compound; space group; case; functional; remark; result; measured
cubic ordered Hf0.75Ti0.25N; Pm-3m, #221; Nb substituting for Ti, site fraction 1/4; PBE; doubtful; density of states within about 0.4 eV of the Fermi level 0.354 states/eV per atom; -
tetragonal YScInN3; I4mm, #107; (110) surface plane, 7.0 Å thick layer; LDA; -; ionization energy 4.1 eV; -
monoclinic ordered PtS0.5Se1.5; Pm, #6; -; vdW-DF-C09; -; density of states within about 0.4 eV of the Fermi level 0.235 states/eV per atom; -
HfZrO4; Pmmn; (100) surface, 7.1 Å film; PBE0@PBE; -; electron affinity 1.2 eV; -
orthorhombic NaLiAl2Se4; C222_1, #20; (100) surface plane, 9.1 Å thick layer; HSE06@PBE; -; ionization energy 5.3 eV; -
VOBr; -; 2D form; PBEsol; -; work function 4.9 eV; -
TaTi3Si3Ge; Pmm2; Ga substituting for Ge, 1 in 4; r²SCAN+rVV10; -; density of states within about 0.4 eV of the Fermi level 0.531 states/eV per atom; -
tetragonal ordered AlP0.4As0.6; I-4m2, #119; (100) surface plane, 4.0 Å thick layer; LDA; -; calculated band gap 1.9 eV; -
trigonal ScVS2Se2; P3m1, #156; neutral S vacancy (next to 3 Sc), supercell size: 24 atoms, reference: pure elements; r²SCAN+rVV10; doubtful: it includes the strain energy of another functional's geometry; formation energy 1.2 eV; -
NbSSe; P-3m1; sheet, 1 layer; PBE+D3(BJ); doubtful; work function 5.8 eV; -
orthorhombic Hg2ZnTe3; Imm2, #44; (010) surface plane, 13.7 Å thick layer; revPBE+D3(BJ); -; ionization energy 4.9 eV; -
tetragonal ordered W0.5Mo0.5O3; P4cc, #103; Ta substituting for Mo, site fraction 1/4; optB88-vdW; doubtful: the moment doesn't fit the electron count, so bands are partly filled on this k-mesh; "net spin moment of the cell 0.511 μB; largest spin moment on one atom 0.062 μB"; -
Janus PtSSe; -; neutral Pt vacancy, 27-atom host supercell; GFN1-xTB (tight binding); -; density of states within about 0.4 eV of the Fermi level 0.288 states/eV per atom; -
LaCoSi; P4/nmm; -; r2SCAN; -; volume 20 Å³/atom; -
orthorhombic Y3Hf3CoHg2; Amm2, #38; neutral Co on the Hg site, 27-atom host supercell; r2SCAN; -; density of states within about 0.4 eV of the Fermi level 1.048 states/eV per atom; -
SnGeSb2Te5; Cm; (010) surface, 6.2 Å film; PET-OMat-S (machine-learned potential); -; surface energy 0.1 J/m2; -
trigonal SnGeTi2O8; P3, #143; -; r2SCAN; doubtful; mean electron effective mass 1.71 m_e; -
cubic Y4PS3; Pm-3m, #221; -; SevenNet-0 (machine-learned potential); -; bulk modulus 91 GPa; -
hexagonal CrNiAs; P-62m, #189; -; PBE; -; "density of states within about 0.4 eV of the Fermi level 0.539 states/eV per atom; spin polarisation near the Fermi level 28.11 %; largest spin moment on one atom 2.799 μB"; ordered moment = 1.25 μB (powder, for Cr, neutron diffraction)
trigonal Si2CGe; P3m1, #156; (11-20) surface plane, 8.6 Å thick layer; PBEsol; -; ionization energy 4.6 eV; -
B4 MgSe; -; (10-10) surface plane, 7.3 Å thick layer; HSE06@PBE; -; ionization energy 6.9 eV; -
Si5GeN8; I-4; -; PBEsol; -; "highest zone-centre vibration of the computed cell 935.6 cm⁻¹; energy of mixing from Si3N4 and Ge3N4 in the I-43d structure 3.389 meV/atom"; -
baddeleyite-type TiO2; P21/c; (001) surface, 9.9 Å film; PBEsol; -; ionization energy 7.7 eV; TiO2 (P42/mnm): ionisation energy = 7.36 eV (single crystal, (001) face, photoelectron spectroscopy)
monoclinic NiCu5; P2/m, #10; (001) surface plane, 12.5 Å thick layer; PBEsol; -; density of states within about 0.2 eV of the Fermi level 0.500 states/eV per atom; -
Ga3Al2N5; I-4m2; Si substituting for Ga (site 2 of 2), 1 in 15; PBE; -; substitution energy 0.1 eV; -
cubic Lu4NiCd; F-43m, #216; neutral Lu vacancy (next to 3 Ni), 24-atom host supercell; PBE; -; calculated gap between filled and empty levels 0.000 eV; -
rhombohedral Li2IrReO6; R-3, #148; Zn substituting for Li, x_Zn = 12.5%; HSE06; -; "calculated widest gap near the Fermi level 0.737 eV; calculated gap between filled and empty levels 0.000 eV; net spin moment of the cell 0.998 μB; largest spin moment on one atom 0.243 μB"; -
Pd3PtTe4; -; (10-10) thin film, ~7 Å thick; PBEsol; -; work function 4.7 eV; -
beta-KBiS2; -; (11-20) surface plane, 6.2 Å thick layer; r2SCAN; -; surface energy 0.6 J/m2; -
tetragonal CrFeAl2; P4/mmm, #123; Mo substituting for Cr, site fraction 1/8; SevenNet-0 (machine-learned potential); -; substitution energy -0.2 eV; -
InGaN2; R3m; (11-20) surface, 6.8 Å film; r2SCAN; -; electron affinity 4.5 eV; -
rhombohedral Hf3Sn3N8; R-3m, #166; In substituting for Sn (6-fold site), site fraction 1/6; PBEsol; -; substitution energy 1.3 eV; -